We ran r2SCAN+U on CuFeVO5 [C2/c] and found that its density is 4.43 g/cm³.
We ran r2SCAN on (H3O)Na2(HSO4)(SO4)·H2O [P1] and found that its energy of formation is -1.43 eV per atom. In experiments on NaHSO4(H2O) (monoclinic, Cc), the formation enthalpy is -339.2 kcal/mol.
When Cu2FeSnS4 [I-42m] is calculated with PBE, the net moment is 0.00 μB per atom.
We ran GW (G0W0@r2SCAN) on strontium hexafluorosilicate [R-3] and found that its computed band gap is 12.90 eV.
We ran HSE06 on ClCsF2Pb [P4/mbm] and found that its computed band gap is 3.56 eV.
When CuGeLu [P6_3mc] is calculated with r2SCAN, the energy of formation is -0.71 eV per atom.
We ran r2SCAN+rVV10 on Eu2GaO4 [I4/mmm] (remark: the magnetic order is undecided) and found that its largest atomic moment is 6.32 μB, its magnetisation is 1.72 T, its size of the spin polarisation at Fermi level is 100 % and its lead of parallel spins over the best other order is 3 meV per magnetic atom.
When NiO5RbSm2 [Pnma] is calculated with r2SCAN+U, the volume is 14.3 Å³ per atom.
We ran r2SCAN on BiHgTe3Tl [Cmcm] and found that its electronic permittivity by r2SCAN is 17.91.
When TlAuS2 [Pmmm] is calculated with r2SCAN, the energy of formation is -0.23 eV per atom.
We ran r2SCAN+rVV10 on K2PtP2 [Cmcm] and found that its density is 4.33 g/cm³, its energy above competing phases is 29 meV/atom and its cohesive energy is 3.64 eV/atom.
When ClF2Na [C2/m] is calculated with HSE06, the computed band gap is 4.49 eV.
We ran HSE06 on vanadium monoxide [P6_3/mmc] and found that its energy of formation is -2.45 eV per atom. In the lab, VO (NaCl type, Fm-3m) shows a formation enthalpy of -431 kJ/mol.
When PRuTa [P-62m] (NM calculation) is calculated with r2SCAN, the energy of formation is -0.75 eV per atom.
We ran r2SCAN+D4 on thionyl chloride [Pnma] and found that its net moment is 0.00 μB per atom.
When FeHfO3 [Pnma] is calculated with r2SCAN+U, the density is 8.94 g/cm³ and the energy above competing phases is 160 meV/atom.
When CoNi4Zr [F-43m] is calculated with r2SCAN, the computed band gap is 0.00 eV.
When BrSW [F-43m] is calculated with HSE06, the computed least direct gap is 1.92 eV.
When H6LaNi4Rh [P3m1] is calculated with r2SCAN, the density is 7.38 g/cm³, the energy above competing phases is 126 meV/atom, the cohesive energy is 3.73 eV/atom and the states at Fermi level is 0.35 per eV per atom.
We ran r2SCAN+rVV10 on sulfur trioxide [Pna2_1] and found that its density is 2.63 g/cm³, its energy above competing phases is 18 meV/atom and its cohesive energy is 4.05 eV/atom. As measured, SO3 (gamma, Pna21) has a density of 2290 kg/m³ (263 K). As measured, SO3 (phase not stated) has a cohesive energy of 1480.8 kJ/mol, or 3.8369 eV per atom (enthalpy of atomisation at 298 K).
We ran vdW-DF3-opt2 on TlOCl [Pmmn] and found that its computed band gap of a free layer is 1.01 eV.
When CaEu2WO6 [C2/m] is calculated with r2SCAN, the largest atomic moment is 6.63 μB, the magnetisation is 1.19 T and the lead of parallel spins over the best other order is 3 meV per magnetic atom.
We ran r2SCAN on Mn3Se4 [C2/m] and found that its net moment is 1.86 μB per atom.
When AlC2GeV4 [P-6m2] is calculated with r2SCAN, the bulk modulus is 193 GPa.
When HfLuNbO6 [Pc] is calculated with HSE06 with spin-orbit coupling, the computed band gap is 4.98 eV.
When Ca2Mn3O12Sb2 [R3] is calculated with r2SCAN, the density is 4.96 g/cm³, the energy above competing phases is 36 meV/atom and the cohesive energy is 4.99 eV/atom.
When copper metaphosphate [C2/c] is calculated with r2SCAN (remark: the magnetic order is undecided), the largest atomic moment is 0.75 μB, the magnetisation is 0.11 T and the lead of parallel spins over the best other order is 0.0 meV per magnetic atom.
When Fe2Ga3S12Sc3 [P6_3] is calculated with r2SCAN, the net moment is 0.00 μB per atom.
When CsCuNpTe3 [Cmcm] is calculated with r2SCAN+rVV10, the shear modulus is 16 GPa and the Young's modulus is 39 GPa.
When Heusler InNi2Ti is calculated with r2SCAN, the energy of formation is -0.37 eV per atom. Experiment gives it a formation enthalpy of -114 kJ/mol, or -0.295 eV per atom (by high-temperature direct reaction calorimetry).
When O15Se7Sr [Pc] is calculated with r2SCAN+rVV10, the volume is 15.0 Å³ per atom.
We ran r2SCAN on F3ORu [P4_2/mnm] and found that its volume is 13.1 Å³ per atom.